Simulation summary

RbO2Cl (Cmcm) by r²SCANh → computed direct gap Eg,dir 4.393 eV
SnPb3F4Br4 (#8), uniaxial strain ∥ [010]: +1.6% by r²SCAN+rVV10 (remark: doubtful: the cells may differ in a second way, such as a distortion that only some of them made, so their differences needn't come from the stated change) → computed direct gap Eg,dir 3.124 eV
LaMoN3 (#63) by AM05 → computed direct gap Eg,dir 1.139 eV
YTlSe2 (P63/mmc), -1% biaxial strain in the (0001) plane by HSE06 → computed direct gap Eg,dir 2.970 eV
KAlPH (#186) by HSE06 → computed direct gap Eg,dir 3.735 eV
Lu2BiAsO8 (C2) by HSE06 → computed direct gap Eg,dir 3.106 eV
MoW3O12 (Pm), +0.8% biaxial strain in the (001) plane by SCAN0 → computed direct gap Eg,dir 3.335 eV
YScCS (#187) by HISS (remark: doubtful) → computed direct gap Eg,dir 1.558 eV
LaYCu2Se4 (#164) by r2SCAN → computed direct gap Eg,dir 2.239 eV
δ-GaSe (P63mc), +1% uniaxial strain along [1-100] by r²SCAN0 → computed direct gap Eg,dir 2.638 eV; vs experiment: GaSe (P63mc): band gap 2.3 eV (film, 3 layers, 77 K, scanning tunnelling spectroscopy)
AgGaSTe (#24) by GW (G0W0@HSE06) → computed direct gap Eg,dir 1.795 eV
In3GaSe2S2 (#160) by DD-RSH-CAM+SOC → computed direct gap Eg,dir 1.756 eV
w-aluminum nitride, [0001]–[1-100] shear strain: +0.75% by PBEsol → computed direct gap Eg,dir 4.073 eV; vs experiment: unstrained AlN (P63mc): band gap 6.28 eV
Li2HfI6 (#148) by vdW-DF3-opt2 → computed direct gap Eg,dir 2.094 eV
AgCdIrH6 (F-43m), on the lattice of NaCdIrH6 by PBEsol → computed direct gap Eg,dir 2.895 eV
Sc2CS (P63/mmc) by HSE06 (remark: doubtful) → computed direct gap Eg,dir 1.346 eV
Al3GaO4 (#1), uniaxial strain ∥ [001]: +1.2% by HSE12 → computed direct gap Eg,dir 4.000 eV
ScAgSe2 (#160) by PBEsol → computed direct gap Eg,dir 1.355 eV
InAl5AsSb5 (P3m1), +3% biaxial strain in the (11-20) plane by HSE06 → computed direct gap Eg,dir 0.807 eV, elastic strain energy 18.73 meV atom⁻¹, average in-plane stress (tensile positive) 3.320 GPa
Cd2Zn2S3Se (#38) by LAK → computed direct gap Eg,dir 1.919 eV
HgZnSTe (#24), +1.5% strain along [001], no Poisson relaxation by DD-r²SCANH → computed direct gap Eg,dir 1.181 eV
YAl2N3 (#44) by r²SCAN+rVV10 → computed direct gap Eg,dir 2.196 eV
MgCdGe2As4 (#82) by PBE0 → computed direct gap Eg,dir 1.656 eV
CsRbLa2O4 (#187) by HSE06 → computed direct gap Eg,dir 4.506 eV